DFT results

3R-copper indium oxide was studied in DFT-r2SCAN, where its mean atomic volume equals 13.7 A^3/atom. As measured, CuInO2 (R-3m) has a volume of 13.60 Å³/atom (diffraction).
Within DFT-PBEsol, Mg2Cu3SbO6 (No. 167) (-0.8% (10-10) biaxial strain) is found to have a mean atomic volume of 11.8 A^3/atom.
YNiIn (No. 189) was studied in SevenNet-l3i5 (machine-learned potential), where its mean atomic volume equals 20.4 A^3/atom.
Within DFT-PBEsol, wurtzite zinc telluride ([11-20] axis strained uniaxially by +2%) is found to have a mean atomic volume of 28.0 A^3/atom. Experimentally, unstrained ZnTe (P63mc) has a volume of 27.59 Å³/atom (diffraction).
Within rev-vdW-DF2, SnGeSeTe (No. 6) (-3% (001) biaxial strain) is found to have a mean atomic volume of 26.6 A^3/atom.
Ga2Se2Te (No. 109) (+1% (100) biaxial strain) was studied in MS2, where its mean atomic volume equals 29.5 A^3/atom. In the lab, unstrained Ga2Se2Te (I41md) shows a volume of 28.26 Å³/atom (diffraction).
Cu2SiSe3 (No. 14) (+1.5% (001) biaxial strain) was studied in DFT-PBEsol, where its mean atomic volume equals 20.4 A^3/atom.
Within vdW-DF-cx, SrNb2Se6 (No. 162) is found to have a mean atomic volume of 27.6 A^3/atom.
Within DFT-PBEsol, body-centered cubic vanadium ([111] axis strained uniaxially by +1.5%) is found to have a mean atomic volume of 13.0 A^3/atom. In the lab, unstrained V (Im-3m) shows a volume of 13.94 Å³/atom (diffraction).
Sb8Se9 (R-3m) (-1% biaxial strain in the (0001) plane) was studied in rev-vdW-DF2, where its mean atomic volume equals 27.3 A^3/atom.
Within DFT-PBEsol, TbCuAs2 (No. 129) (-0.75% (001) biaxial strain) is found to have a mean atomic volume of 17.8 A^3/atom. Experimentally, unstrained TbCuAs2 (P4/nmm) has a volume of 18.83 Å³/atom (293 K, diffraction).
Within PET-MAD-S 1.6 (machine-learned potential), Zn2CdMg4STe6 (No. 8) is found to have a mean atomic volume of 30.6 A^3/atom.
CoPt (No. 38) was studied in DFT-PBEsol, where its mean atomic volume equals 13.0 A^3/atom. Experimentally, CoPt (P4/mmm) has a volume of 13.34 Å³/atom (diffraction).
Within DFT-r2SCAN, Ni3Si (Fm-3m) is found to have a mean atomic volume of 10.5 A^3/atom.
Within rev-vdW-DF2, HfPt2S6 (No. 12) is found to have a mean atomic volume of 20.7 A^3/atom.
Within DFT (LDA), TiNbCo4Ag2 (No. 115) is found to have a mean atomic volume of 12.5 A^3/atom.